Computed values

trigonal CaInCrF6 (space group P312) by r2SCAN meta-GGA => mh* (harmonic average over directions) 2.037 m₀, arithmetic mean of the Voigt and Reuss shear moduli 9.03 GPa, Young's modulus E in the Hill approximation 24.81 GPa, elastic constant C11 65.61 GPa, elastic constant C12 48.50 GPa, elastic constant C13 22.83 GPa
tetragonal TaPd (space group P4/nmm), (001) in-plane biaxial strain of +1.5% by HSE06 hybrid DFT => volume 16.6 Å3/atom
tetragonal ScMg2Sb (space group P4/mmm) by GGA-PBEsol (remark: without LO-TO splitting) => top zone-centre optical mode 268 cm-1
Ag by SCAN => volume 17.0 Å3/atom; vs expt.: volume 17.06 Å³/atom (diffraction)
tetragonal ScAlN2 (space group P-4m2) by PET-OMat-S+D3(BJ) (machine-learned potential) => lattice thermal conductivity (κxx + κyy + κzz)/3 at 300 K 96.60 W/mK, phonon thermal conductivity perpendicular to the c-axis at 300 K 111.7 W/mK, lattice contribution to the c-axis thermal conductivity at 300 K 66.40 W/mK, direction-averaged lattice contribution to the thermal conductivity at 300 K with every element isotopically pure 96.69 W/mK
rhombohedral In5P2AsBi2 (space group R3m), lattice fixed to that of In5P2AsSb2 by HSE06 hybrid DFT => calculated band gap 0.00 eV
trigonal Cd3Se2Te (space group P3m1) by r2SCAN meta-GGA => volume 30.9 Å3/atom
trigonal MgZn7S6Se2 (space group P3m1) by PET-OMAD-S (machine-learned potential) => volume 20.4 Å3/atom
trigonal Cd2HgZnTe4 (space group P3m1) by Stillinger-Weber (force field) (remark: without LO-TO splitting) => top zone-centre optical mode 261 cm-1
cubic Mg6TiO8 (space group Fm-3m), +0.75% [001] uniaxial strain by r2SCAN meta-GGA => E_strain 0.365 meV/atom, uniaxial stress σ (positive in tension) 1.550 GPa
orthorhombic Sr2Ag2AsPO8 (space group Amm2), +2% [010] uniaxial strain by HSE06+BSE => exciton binding energy (lowest direct state) 0.883 eV, index of refraction n at a wavelength of 589 nm accounting for electron-hole attraction 1.863
cubic NbIrNiAl (space group F-43m) by r2SCAN meta-GGA => mass density 10.75 g/cm^3, average nearest-neighbour interatomic distance 2.650 Å, lattice constant a 6.119 Å, avg. NN distance at the Ni site (8 neighbors) 2.650 Å
tetragonal KNaMg2P2 (space group P4mm) by r2SCAN meta-GGA => lattice constant a 4.373 Å, c 7.277 Å, mass density 2.060 g/cm^3, average nearest-neighbour interatomic distance 2.813 Å
tetragonal V4NbGe4 (space group I4/m) by HSE06 hybrid DFT => E_f 0.00 eV per atom
orthorhombic Ba4SSe3 (space group Cmmm) by GGA-PBEsol (remark: doubtful) => electron effective mass m* 0.40 m₀
rhombohedral CdZnTe2 (space group R3m) by r2SCAN meta-GGA => volume 31.8 Å3/atom
orthorhombic Ge2N2O (space group Cmc21) by r2SCAN meta-GGA => mass density 4.554 g/cm^3, average nearest-neighbour interatomic distance 1.784 Å, lattice constant a 9.330 Å, unit-cell edge length b 5.774 Å, c 5.124 Å, mean Ge–neighbor distance (4 nearest neighbors) 1.811 Å; vs expt.: a = 9.312, b = 5.755, c = 5.105 Å (diffraction, on the paper's own axes)
rhombohedral MnZrF6 (space group R-3) by GGA-PBEsol => compression modulus 26 GPa
orthorhombic CsRb2KI4 (space group Cmmm) by DFT-LDA (remark: doubtful: it includes the strain energy of another functional's geometry) => alloy formation enthalpy from the Cmmm parent compounds Rb3KI4 and Cs3KI4 -1.952 meV/atom
hexagonal Co3Si (space group P63/mmc), +1.2% [0001] uniaxial strain by HISS => calculated band gap 0.00 eV; vs expt.: unstrained Co3Si (phase not stated): band gap 0 eV (metallic, no gap)
Au3P2 (space group P-4m2) by r2SCAN meta-GGA => calculated band gap 0.00 eV
triclinic Na2TlBiIBr5 (space group P1) by HSE06 hybrid DFT (remark: doubtful: it includes the strain energy of another functional's geometry) => alloy formation enthalpy from the R3 parent compounds Na2TlBiI6 and Na2TlBiBr6 6.441 meV/atom
rhombohedral In3As2 (space group R-3m) by HSE06 hybrid DFT => volume 24.3 Å3/atom
tetragonal BaAu2BAs (space group I4mm) by HSEsol => volume 23.1 Å3/atom
CuInSn (space group Ima2) by PET-OMat-S (machine-learned potential) (remark: without LO-TO splitting) => top zone-centre optical mode 147 cm-1
Rb2CsKAg4S4 (space group C2/m), +1% biaxial strain in the (100) plane by CHGNet 0.3.0 (machine-learned potential) => volume 29.1 Å3/atom
CaPdAgGa (space group R3m), on the lattice of CaPdCuGa by GGA-PBEsol => density of states within about 0.2 eV of the Fermi energy 0.471 states/eV per atom, ⟨vF⟩ 7.196 10⁵ m/s, unscreened plasma energy averaged over polarisation directions 6.441 eV, intraband plasma energy for polarisation parallel to the basal plane 7.295 eV, Drude plasma frequency for light polarized along c 4.244 eV, ⟨ρλ⟩ (orientational average) 10.21 10⁻¹⁶ Ω m²
tetragonal ZnRu2B2 (space group P4/mbm) by MACE-MPA-0 (machine-learned potential) => lowest ω_opt(Γ) (< 0 if imaginary) 80.84 cm-1
TiAs2O6F2 (space group P-3) by DFT-LDA => E_f -2.09 eV per atom
cubic Cs2LiMoF6 (space group Fm-3m) by CHGNet 0.3.0 (machine-learned potential) (remark: without LO-TO splitting) => top zone-centre optical mode 495 cm-1
Gd3AlC (space group Pm-3m), -1.2% biaxial strain in the (001) plane by optB88-vdW+U+SOC => net magnetic moment μ 4.23 Bohr magnetons per atom
orthorhombic NbMoPt4 (space group Pmmm) by vdW-DF3-opt1 => volume 15.4 Å3/atom